According to DFT (LDA), Cd4Se3S (space group Pm-3m) has a volume of 21 Å³ per atom. At the DFT (r2SCAN) level, NaAlGe (space group F-43m, No. 216) shows a volume of 21 Å³ per atom. Experiment gives NaAlGe (P4/nmm) a volume of 21.46 Å³/atom (diffraction).